DFT results

| Crystal | Space group | Case | Method | Remark | Result | experiment |
|---|---|---|---|---|---|---|
| YSc2InN4 | I4/mmm | +4.5% shear strain between [110] and [001] | DFT-r2SCAN | - | hole mass (harmonic mean over directions) 0.423 m_e; energy relative to the unstrained cell 10.86 meV/atom; shear stress 6.090 GPa | - |
| AlScLa2O6 | I4/m, No. 87 | +2% uniaxial strain along [100] | DFT-PBEsol | - | hole mass (harmonic mean over directions) 1.032 m_e; energy relative to the unstrained cell 3.286 meV/atom; uniaxial stress, positive in tension 4.613 GPa | - |
| tetragonal germanium dioxide | - | - | DFT-PBE | - | hole mass (harmonic mean over directions) 1.342 m_e | - |
| GeCrTe3 | - | free-standing 2D crystal, +3.6% biaxial strain in its plane | TPSS | - | hole mass (harmonic mean over directions) 0.286 m_e; largest spin moment on one atom 3.172 μB; energy relative to the unstrained cell 22.32 meV/atom; mean in-plane stress, positive in tension 2.259 N/m | - |
| PbCs2O3 | Cmc21, No. 36 | at 1 GPa | PBEsol+D3 | doubtful | hole mass (harmonic mean over directions) 2.616 m_e | - |
| manganese sulfate | Cmcm, No. 63 | +1.5% biaxial strain in the (100) plane, other dimensions held | DFT-PBE | - | hole mass (harmonic mean over directions) 1.269 m_e; largest spin moment on one atom 4.548 μB; energy relative to the unstrained cell 1.255 meV/atom; mean in-plane stress, positive in tension 1.622 GPa | unstrained MnSO4 (Cmcm): ordered moment 4.8 μB (for Mn, 4.2 K, neutron powder diffraction) |
| Cd2CaP2 | P-3m1, No. 164 | at 3 GPa | DFT-PBEsol | - | hole mass (harmonic mean over directions) 0.184 m_e | - |
| Sc2PbSnO6 | R-3 | - | rSCAN | - | hole mass (harmonic mean over directions) 6.438 m_e | - |
| calcium zirconate | Pnma, No. 62 | on the lattice of CrZrO3 | DFT-r2SCAN | - | hole mass (harmonic mean over directions) 2.065 m_e | - |
| Sc2GeHfO7 | Cm, No. 8 | - | DFT (LDA) | doubtful | hole mass (harmonic mean over directions) 3.027 m_e | - |
| ordered MoS1.5Se0.5 | - | free-standing 2D crystal, +2% biaxial strain in its plane | DFT-PBE | - | hole mass (harmonic mean over directions) 2.180 m_e; energy relative to the unstrained cell 10.50 meV/atom; mean in-plane stress, positive in tension 2.875 N/m | - |
| TiHfSr2O6 | Amm2, No. 38 | - | DFT-PBE | doubtful | hole mass (harmonic mean over directions) 1.361 m_e | - |
| ordered In0.2Ga0.8N | R3m, No. 160 | - | LAK | - | hole mass (harmonic mean over directions) 0.530 m_e | - |
| Al2InGaN4 | P4/mmm, No. 123 | at 2 GPa | DFT-PBEsol | doubtful | hole mass (harmonic mean over directions) 0.483 m_e | - |
| Mg5PbS3Se3 | Cm, No. 8 | at 2 GPa | MS2 | doubtful | hole mass (harmonic mean over directions) 1.242 m_e | - |
| SiO2 | P6422 | +4.5% biaxial strain in the (0001) plane | MS2 | doubtful | hole mass (harmonic mean over directions) 2.671 m_e | - |
| PZT 50/50 | P4/mmm, No. 123 | - | DFT-PBEsol | - | hole mass (harmonic mean over directions) 0.424 m_e | - |
| Zn2Sn2P3As | C2 | +1% biaxial strain in the (010) plane | PBEsol+U | - | hole mass (harmonic mean over directions) 0.154 m_e | - |
| ordered Zr0.25Ti0.75O2 | C222, No. 21 | +2.4% shear strain between [100] and [010] | DFT-PBEsol | doubtful: the cells may differ in a second way, such as a distortion that only some of them made, so their differences needn't come from the stated change | hole mass (harmonic mean over directions) 2.569 m_e | - |
| GaB3N2P2 | Pmm2, No. 25 | - | DFT (LDA) | - | hole mass (harmonic mean over directions) 0.342 m_e | - |
| 6H-silicon carbide | - | +1.6% biaxial strain in the (0001) plane | GFN1-xTB (tight binding) | - | hole mass (harmonic mean over directions) 0.737 m_e; energy relative to the unstrained cell 8.622 meV/atom; mean in-plane stress, positive in tension 7.446 GPa | unstrained SiC (6H, P63mc): hole mass 1 m_e |
| MoWS2Se2 | Pm, No. 6 | - | GFN1-xTB (tight binding) | doubtful: it relaxed to a cell whose proportions differ from the given one's by over 8% | hole mass (harmonic mean over directions) 0.887 m_e | - |
| NbTaNa2O6 | Pmm2, No. 25 | at 3 GPa | LAK | doubtful | hole mass (harmonic mean over directions) 1.645 m_e | - |
| CdGaS2Cl | P2/m | - | DFT-PBE | doubtful | hole mass (harmonic mean over directions) 0.782 m_e | - |